{"formula": "Hg4Se3S", "sg": "Amm2", "case": "-4.5% uniaxial strain along [010]", "xc": "AM05", "V/N [Å3/atom]": 28.5}
{"formula": "double perovskite Ba2LuBiO6", "xc": "hybrid DFT (HSE06)", "V/N [Å3/atom]": 15.5}
{"formula": "GaAlO3", "sg": "R-3, rhombohedral", "xc": "HSE06+BSE", "refractive index n at 589 nm with electron-hole interaction": 1.950}
{"formula": "InAl3AsSb3", "sg": "Pm, monoclinic", "xc": "SCAN0", "computed electronic band gap [eV]": 1.66}
{"formula": "KCP", "sg": "Cc, monoclinic", "xc": "DFT-PBEsol", "hole eff. mass (directional harmonic avg.) [mₑ]": 1.680}
{"formula": "SrYCuSe3", "sg": "Cmcm, orthorhombic", "xc": "PET-OMat-S (machine-learned potential)", "G_H [GPa]": 23.44, "isotropic Young's modulus in the Voigt–Reuss–Hill (VRH) scheme [GPa]": 60.42, "ν_VRH": 0.289, "polycrystalline longitudinal sound velocity [km s⁻¹]": 3.842, "transverse acoustic velocity v_T in polycrystalline form [km s⁻¹]": 2.094, "θ_D^el [K]": 238.8}
{"formula": "Cd3ZnS3Te", "sg": "R3m, rhombohedral", "xc": "vdW-DF", "hole eff. mass (directional harmonic avg.) [mₑ]": 0.259, "G_H [GPa]": 14.53, "isotropic Young's modulus in the Voigt–Reuss–Hill (VRH) scheme [GPa]": 39.77, "C11 [GPa]": 72.18, "C12 [GPa]": 38.08}
{"formula": "Lu2AsO2", "sg": "I4/mmm, tetragonal", "xc": "DFT (LDA)", "D(E) averaged from about 0.2 eV below to about 0.2 eV above E_F [states/eV per atom]": 0.143}
{"formula": "B8 baria", "case": "+1% (10-10) biaxial strain", "xc": "B3PW91", "computed electronic band gap [eV]": 4.19, "experiment": "unstrained BaO (rocksalt, Fm-3m): band gap 4.0 eV"}
{"formula": "Ni3Rh", "sg": "Pm-3m", "xc": "optPBE-vdW", "D(E) averaged from about 0.4 eV below to about 0.4 eV above E_F [states/eV per atom]": 1.688, "spin polarisation in the vicinity of the Fermi level [%]": -37.36, "maximum spin magnetic moment on a single atom [μB]": 0.673}
{"formula": "InAl3P2Sb2", "sg": "R3m, rhombohedral", "xc": "DFT (r2SCAN)", "effective mass of electrons [mₑ]": 0.14}
{"formula": "GaAl2N3", "sg": "P3m1, trigonal", "case": "-3% uniaxial deformation along [0001]", "xc": "GLLB-SC", "computed direct band gap [eV]": 5.016, "experiment": "GaAl2N3 (alloy, P63mc): band gap 4.87 eV (film, optical transmittance and reflectance)"}